DFT results

| formula | symmetry | experiment | theory | remark | result |
|---|---|---|---|---|---|
| CsFK2Te | P4/mmm | - | DFT-HSE06 | - | calculated least direct gap 2.89 eV; calculated band gap with spin-orbit coupling 2.62 eV; calculated least direct gap with spin-orbit coupling 2.62 eV |
| MgGe(BO3)2 | R-3 | - | DFT-HSE06 | - | calculated least direct gap 6.75 eV; calculated band gap with spin-orbit coupling 6.59 eV |
| ClFr2I | R-3m | - | DFT-HSE06 | - | calculated least direct gap 4.61 eV; calculated band gap with spin-orbit coupling 4.26 eV; calculated least direct gap with spin-orbit coupling 4.26 eV |
| Bi2MgO6Ti | P2_1/c | - | DFT-HSE06 | - | calculated least direct gap 3.58 eV; calculated band gap with spin-orbit coupling 2.94 eV; calculated least direct gap with spin-orbit coupling 3.18 eV |
| C4H4O2N2 | P2_1/c | - | DFT-HSE06 | - | calculated least direct gap 2.87 eV; calculated band gap with spin-orbit coupling 2.82 eV |
| KCa2Nb3O10 | P21/m | optical gap = 3.5 eV (at an unstated temperature) | DFT-HSE06 | - | calculated least direct gap 3.45 eV; calculated band gap with spin-orbit coupling 3.45 eV |
| PaSr2Te6Tl3 | C2/m | - | r2SCAN+rVV10 | - | calculated least direct gap 0.98 eV; calculated band gap with spin-orbit coupling 0.80 eV |
| BiCeFe2O6 | Pc | - | r2SCAN+U | - | calculated least direct gap 0.70 eV; calculated band gap with spin-orbit coupling 0.52 eV |
| AmI2Se2 | P-1 | - | DFT-HSE06 | - | calculated least direct gap 0.55 eV |
| CrLiO6Y2 | P2_1/c | - | DFT-HSE06 | - | calculated least direct gap 2.16 eV |
| Fe3N5Sr3 | P-1 | - | DFT-HSE06 | - | calculated least direct gap 2.11 eV |
| CoSI | C2/m | - | r2SCAN+rVV10 | - | calculated least direct gap 0.68 eV; calculated band gap with spin-orbit coupling 0.45 eV |
| Fr3Ag3Bi2 | R-3m | - | DFT-HSE06 | - | calculated least direct gap 1.78 eV; calculated band gap with spin-orbit coupling 1.17 eV; calculated least direct gap with spin-orbit coupling 1.49 eV |
| Cs2GdNdS4 | P-3m1 | - | DFT-HSE06 | 4f levels left out | calculated least direct gap 3.06 eV |
| As2NiSr3 | Pnma | - | DFT-HSE06 | - | calculated least direct gap 0.48 eV; calculated band gap with spin-orbit coupling 0.48 eV; calculated least direct gap with spin-orbit coupling 0.48 eV |
| CuGeHo3S7 | P6_3 | - | DFT-HSE06 | 4f levels left out | calculated least direct gap 2.81 eV |